DFT results

compound	symmetry	system	observed	functional	mean atomic volume [Å³ per atom]
tetragonal N2OTi2	I4/mmm	-	-	SevenNet-l3i5 (machine-learned potential)	14.4
tetragonal AuMgNa4	I422	-1.5% isotropic strain within the (110) plane	-	MACE-MPA-0 (machine-learned potential)	28.4
Rb2SiF6	Fm-3m	-	-	PET-MAD-S 1.6 (machine-learned potential)	16.5
rhombohedral I6SbY	R3	-	-	PBE+D3(BJ)	40.9
cubic NiSi2	Fm-3m	-	volume 13.17 Å³/atom (diffraction)	PBE	13.4
trigonal ordered SnS0.5Se1.5	P3m1	-	-	LDA	23.7
orthorhombic ordered Si0.5Ge0.5	Iba2	+2.4% isotropic strain within the (001) plane	-	Tersoff (force field)	20.1
monoclinic AlAs3Ga2	Cm	-	-	GFN1-xTB (tight binding)	23.2